Calculated properties

formula & symmetry & system & functional & remark & result & measured \\
\hline
Hf₂ZrAl₃ & Cmmm, No. 65 & in the Hf₂ZrIn₃ lattice & OFR2 & - & electronic density of states near the Fermi level (within about 0.2 eV) 0.743 states/eV per atom & - \\
In3AsS2 & Immm & on the lattice of Sc3AsS2 & DFT-HSE06 & - & electronic density of states near the Fermi level (within about 0.2 eV) 0.214 states/eV per atom & - \\
Ir (iridium) & - & -2.25% axial strain along [111] at fixed cross-section & DFT-PBEsol & - & electronic density of states near the Fermi level (within about 0.2 eV) 0.880 states/eV per atom; average Fermi velocity 8.105 10⁵ m/s; direction-averaged Drude plasma frequency 10.92 eV; ωp (basal plane) 10.94 eV; c-axis Drude plasma frequency 10.88 eV; (ρλ)_avg over directions 3.657 10⁻¹⁶ Ω m² & Ir (Fm-3m): product of resistivity and mean free path 3.8 10⁻¹⁶ Ω m² (film, 295 K, by Fuchs' model, Fuchs-Sondheimer fit of resistivity against thickness) \\
Mg3Zn2STe4 & Cm & - & DFT-PBEsol & - & B0 45 GPa & - \\
InGa₂P₃ & I4̄m2, No. 119 & biaxial ε∥ = -3%, (001) plane & DFT-r2SCAN & - & strain perpendicular to the (001) plane 2.673 % & - \\
Sc₃Te₂Se & P3̄m1, No. 164 & -1.5% uniaxial strain parallel to [0001] & DFT-PBEsol & - & electronic density of states near the Fermi level (within about 0.2 eV) 0.720 states/eV per atom; E_strain 0.809 meV atom⁻¹; uniaxial stress σ (positive in tension) -0.790 GPa & - \\
RbLi₂F₃ & Immm, No. 71 & - & PET-MAD-S 1.6 (machine-learned potential) & - & mean atomic volume 12 Å³ per atom & - \\
K₃TlIn₂I₆ & Cm, No. 8 & - & SevenNet-l3i5 (machine-learned potential) & - & B0 13 GPa & - \\
Zr₂In & I4/mmm, No. 139 & - & DFT-r2SCAN & - & electronic density of states near the Fermi level (within about 0.2 eV) 0.965 states/eV per atom; average Fermi velocity 3.541 10⁵ m/s; direction-averaged Drude plasma frequency 4.665 eV; ωp (basal plane) 4.916 eV; c-axis Drude plasma frequency 4.117 eV; (ρλ)_avg over directions 10.79 10⁻¹⁶ Ω m² & - \\
BaZnAlSi2 & I-4m2 & - & DFT-r2SCAN & - & ρλ product along [001] 21.32 10⁻¹⁶ Ω m² & - \\
Ti₃N & Cmmm, No. 65 & - & MACE-MPA-0 (machine-learned potential) & - & formation energy from the elements -1.0 eV atom⁻¹ & - \\
AuAlI₄ & I4̄, No. 82 & - & DFT (LDA) & - & calculated smallest valence-to-conduction band gap at the same k-point 2.393 eV & - \\
Y₂Ga₂Al₃As₇ & R3m, No. 160 & - & DFT-HSE06 & - & calculated band-gap energy 1.5 eV & - \\
Li₂In₂Se₃Te & C2, No. 5 & - & DFT-PBEsol & - & electron effective mass 0.20 mₑ & - \\
Ag₂CdSe₄ & I4₁/a, No. 88 & - & rMS-RPBEl & - & electronic density of states near the Fermi level (within about 0.4 eV) 0.318 states/eV per atom & - \\
In2AlP2As & I-4m2 & - & DFT-PBEsol & - & single-crystal elastic constant C13 54.26 GPa; single-crystal elastic constant C33 95.68 GPa; single-crystal elastic constant C44 43.04 GPa; isotropic Poisson ratio (VRH) 0.292; empirically estimated Vickers hardness 5.034 GPa; longitudinal sound velocity vl (polycrystalline) 5.046 km/s & - \\
CsNaZrF₆ & P312, No. 149 & - & WC & doubtful: it includes the strain energy of another functional's geometry & formation energy from the elements -3.4 eV atom⁻¹ & - \\
SrCoO₆Br & P312, No. 149 & - & DFT-r2SCAN & - & formation energy from the elements -1.0 eV atom⁻¹ & - \\
Ti4MoCu3 & P4mm & - & rMS-RPBEl & - & electronic density of states near the Fermi level (within about 0.2 eV) 0.867 states/eV per atom & - \\
NaLi₃TiS₄ & P4̄3m, No. 215 & - & DFT (LDA) & - & calculated band-gap energy 2.5 eV & - \\
Ca₄Ni & Pm3̄m, No. 221 & - & LAK & - & mean atomic volume 36 Å³ per atom & - \\
TlAlPAs & R3m, No. 160 & - & DFT-PBEsol & without LO-TO splitting & top zone-centre optical mode 423 cm-1 & - \\
GaMoO₄F & P4/nmm, No. 129 & P = 4 GPa & SevenNet-0 (machine-learned potential) & - & mean atomic volume 13 Å³ per atom & - \\
Mg₂CdZn₂Te₅ & R3m, No. 160 & - & DFT-PBEsol & - & mean atomic volume 31 Å³ per atom & - \\
TiNbMo₄ & F4̄3m, No. 216 & - & DFT-HSE06 & - & mean atomic volume 17 Å³ per atom & - \\
In₄Ga₂As₃Sb₃ & P3m1, No. 156 & - & rev-vdW-DF2 & - & formation energy from the elements -0.1 eV atom⁻¹ & - \\
Ti₆InSn & P6̄m2, No. 187 & - & SCAN+rVV10 & - & formation energy from the elements -0.3 eV atom⁻¹ & - \\
1T-hafnium(IV) sulfide & - & +1% uniaxial strain parallel to [11̄00] & rev-vdW-DF2 & - & calculated band-gap energy 0.9 eV & unstrained HfS2 (1T layered, P-3m1): band gap 2.0 eV \\
CsNaS & P4/nmm & - & PET-OMAD-S+D3(BJ) (machine-learned potential) & - & formation energy from the elements -1.3 eV atom⁻¹ & - \\
PdAuCuZn & Pmmm, No. 47 & - & DFT-PBEsol & - & calculated band-gap energy 0.0 eV & - \\
MgCd₃TeS₂Se & Pm, No. 6 & - & MS1 & - & mean atomic volume 28 Å³ per atom & - \\
InAlO₃ & R3m, No. 160 & - & DFT (LDA) & without LO-TO splitting & top zone-centre optical mode 671 cm-1 & - \\